Computed values

crystal & symmetry & system & theory & result & lab value \\
\hline
BiThOF5 & P21/m & - & DFT-r2SCAN & volume 16.4 Å^3/atom & - \\
orthorhombic Cu2Ca & Imma, orthorhombic & - & DFT-r2SCAN & ΔEf -0.09 eV per atom & - \\
hexagonal Be2Ir & P-62m, hexagonal & - & DFT-r2SCAN & density 11.67 g/cm^3; energy above the convex hull of competing phases 45 meV/atom; energy of cohesion 5.47 eV per atom; density of states at the Fermi energy 0.19 per eV per atom & - \\
rhombohedral Ti7Hf2C6 & R-3, rhombohedral & - & DFT-r2SCAN & volume 12.8 Å^3/atom & - \\
tetragonal TlMn2AsTe & I4mm, tetragonal & - & DFT-HSE06 & maximum local magnetic moment 4.29 μ_B; saturation magnetisation μ_0M_s 0.00 T; ferromagnetic stabilization energy relative to the lowest competing magnetic order -271 meV per magnetic atom & - \\
orthorhombic triiron tetraselenide (Fe3Se4) & Pmm2, orthorhombic & - & DFT-PBE & ΔEf -0.24 eV per atom & Fe3Se4 (C2/m): formation enthalpy = -235 kJ/mol, or -0.3479 eV/atom (powder, 298.15 K, assessed thermochemical data) \\
rhombohedral AlGaLa2O6 & R-3, rhombohedral & - & DFT-r2SCAN & density 6.89 g/cm^3; energy above the convex hull of competing phases 4 meV/atom; energy of cohesion 6.42 eV per atom & - \\
tetragonal CdCuCsS2 & I-4m2, tetragonal & - & DFT-HSE06 & calculated lowest direct bandgap 2.32 eV & - \\
FeTa2O6 & Fddd & - & DFT-PBE & ΔEf -2.40 eV per atom & - \\
orthorhombic GaZnPd4Mn2 & Cmmm, orthorhombic & - & DFT-PBE & volume 14.7 Å^3/atom & - \\
Ba(N3)2 & P21/m & - & DFT-HSE06 & calculated band gap Eg 5.09 eV & - \\
rhombohedral YTlSe2 & R-3m, rhombohedral & - & DFT-HSE06 & calculated band gap Eg 1.48 eV & - \\
tetragonal Pt2Th & I4/mmm, tetragonal & - & r²SCAN+D4 & ΔEf -1.31 eV per atom & - \\
triclinic RhBaF8 & P-1, triclinic & - & DFT-r2SCAN & calculated band gap Eg 0.00 eV & - \\
rhombohedral TcMnBr6 & R-3, rhombohedral & - & r²SCAN+U & total magnetic moment per atom 0.25 μB per atom & - \\
RuPd2Be3 & P4/mmm & - & DFT-r2SCAN & density 8.61 g/cm^3; energy of cohesion 4.78 eV per atom; density of states at the Fermi energy 0.486 per eV per atom & - \\
tetragonal ZrYLu2N4 & P4/mmm, tetragonal & - & DFT-r2SCAN & bulk modulus 199 GPa & - \\
monoclinic MnLi3Br2Cl3 & Pm, monoclinic & - & r²SCAN+U & calculated band gap Eg 3.76 eV & - \\
orthorhombic BaZnC2O6 & P2_12_12_1, orthorhombic & - & r²SCANh & calculated lowest direct bandgap 6.01 eV; density 4.13 g/cm^3; energy above the convex hull of competing phases 23 meV/atom & - \\
Lu2InH & I-4m2 & - & DFT-PBE & density 9.52 g/cm^3; energy above the convex hull of competing phases -18 meV/atom; energy of cohesion 3.72 eV per atom; density of states at the Fermi energy 0.53 per eV per atom & - \\
orthorhombic ZnPb2F6 & Cmce, orthorhombic & - & DFT-r2SCAN & total magnetic moment per atom 0.00 μB per atom & - \\
trigonal Cu2BiTeBr3 & P3m1, trigonal & - & HSEsol & calculated band gap Eg 0.86 eV & - \\
GdPtSb & P-62m & - & DFT-PBE & ΔEf -1.03 eV per atom & - \\
alpha-sodium metathioantimonite & - & start: r²SCAN & GW (G₀W₀@r²SCAN) & calculated band gap Eg 1.80 eV & band gap = 1.73 eV (monoclinic, powder, 300 K, UV-Vis diffuse reflectance) \\
trigonal Ga2Mn2Se5 & P-3m1, trigonal & - & r²SCAN+rVV10 & maximum local magnetic moment 4.32 μ_B; saturation magnetisation μ_0M_s 0.00 T; ferromagnetic stabilization energy relative to the lowest competing magnetic order -46 meV per magnetic atom & - \\
chalcopyrite copper indium ditelluride(1 0 2) surface & - & - & DFT-r2SCAN & surface energy per unit area 0.38 J m⁻² & - \\
EuIr4Si2 & Cmmm & - & DFT-r2SCAN & volume 16.1 Å^3/atom & - \\
tetragonal zinc indium selenide (ZnIn2Se4) & I-4, tetragonal & - & r²SCANh & calculated band gap Eg 2.05 eV & band gap = 1.74 eV (thiogallate, 300 K, indirect, optical) \\
cubic AgTeF6 & Fm-3m, cubic & - & DFT-r2SCAN & total magnetic moment per atom 0.00 μB per atom & - \\
orthorhombic dicalcium cuprate (Ca2CuO3) & Immm, orthorhombic & - & HSE06+D3 & calculated band gap Eg 3.27 eV & band gap = 1.7 eV (electron spectroscopy) \\
rhombohedral NbTaNa2O6 & R3, rhombohedral & - & DFT-r2SCAN & density 5.39 g/cm^3; energy above the convex hull of competing phases 16 meV/atom; energy of cohesion 6.16 eV per atom & - \\
cubic InPtTa & F-43m, cubic & - & DFT-r2SCAN & total magnetic moment per atom 0.00 μB per atom & - \\